dicalcium nitride (R-3m, #166) | vdW-DF3-opt2 | computed energy band gap: 0.00 eV
Be1 O3 Si1 (Ibam, #72) | HSE06 | computed energy band gap: 7.51 eV
calcium gallate (Pna21, #33) | HSE06 | computed energy band gap: 4.84 eV
Bi3Ti3O11 (Pn-3) | PBEsol | computed energy band gap: 0.00 eV
BeSiN2 (P-4m2) | HSE06 | computed energy band gap: 4.72 eV
In6 Se7 (P21/m, #11) | HSE06 | computed energy band gap: 0.31 eV; vs lab value: band gap = 0.73 eV (300 K, microtransmittance)
Ag3 Au3 Nb2 Te8 (R3m, #160) | r2SCAN+rVV10 | computed energy band gap: 1.14 eV
Ce1 Hf7 O16 (C2, #5) | r2SCAN | computed energy band gap: 2.40 eV
Cd1 Nb12 Sb3 (Fm-3, #202) | r2SCAN | computed energy band gap: 0.00 eV
Zr3N4 (Pnma) | r2SCAN | computed energy band gap: 1.42 eV; vs lab value: band gap = 1.8 eV (optical absorption)
Be2Si9S20 (I-42m) | HSE06 | computed energy band gap: 3.23 eV
YTa3N6 (P21/m) | HSE06 | computed energy band gap: 1.30 eV
In1 N6 Pa3 (Cmc21, #36) | r2SCANh | computed energy band gap: 2.61 eV
aluminium vanadate (Cmcm, #63) | r2SCAN | computed energy band gap: 3.52 eV
Ge4 O18 Si5 (C2, #5) | G0W0 with spin-orbit coupling | computed energy band gap: 7.65 eV
La3Sb5Te12 (R3m) | HSE06 | computed energy band gap: 0.65 eV